First-principles data

When AlGa2In2P5 (R3m, rhombohedral) is calculated with r2SCAN meta-GGA, the formation energy per atom is -0.47 eV atom⁻¹. We ran WC on Tl6TeO6(0001) surface (R-3, rhombohedral) (slab thickness = 11.2 Å) and found that its E_vac − E_CBM is 2.59 eV. We ran DFT-LDA on Mo2W(10-10) surface (P-3m1, trigonal) (slab thickness = 7.6 Å) and found that its DOS near E_F (about ±0.2 eV) is 0.871 states/eV per atom. When Ti substituting for Hf in HfZr2S6 (P-3m1) (1 in 4) is calculated with HSE03, the theoretical maximum gap around the Fermi energy is 1.308 eV and the theoretical occupied-unoccupied gap is 1.308 eV. We ran r2SCAN meta-GGA on SnVNb2(010) surface (Ama2, orthorhombic) (slab thickness = 7.3 Å) and found that its DOS near E_F (about ±0.2 eV) is 1.009 states/eV per atom. When the (11-20) surface of MnVC2 (P-6m2) (6.7 Å film) is calculated with GGA-PBEsol (remark: doubtful), the vacuum work function is 4.34 eV. When Ti2ZrN3 (I4/mmm, tetragonal) is calculated with r2SCAN meta-GGA (remark: doubtful: it includes the strain energy of another functional's geometry), the formation energy per atom is -1.88 eV atom⁻¹. We ran PET-OMat-S (machine-learned potential) on Fe3Mn (C2/m, monoclinic) and found that its formation energy per atom is 0.07 eV atom⁻¹. In the lab, CsNiF3 (P63/mmc) shows an ordered moment of 2.26 μB (for Ni, neutron diffraction). When hexagonal cesium nickel trifluoride is calculated with revPBE, the maximum spin magnetic moment on a single atom is 1.641 Bohr magnetons. We ran PBEsol+D3(BJ) on AlGa2Sb3 (P3m1, trigonal) and found that its theoretical E_g (direct) is 0.459 eV. When TiSnSe2Te2 (Pm) is calculated with rev-vdW-DF2 (remark: doubtful), the DOS near E_F (about ±0.2 eV) is 0.437 states/eV per atom. When Tl3Gd(111) surface (Pm-3m, cubic) (slab thickness = 5.5 Å) is calculated with WC (remark: doubtful: it includes the strain energy of another functional's geometry), the surface energy σ is 0.68 J/m2.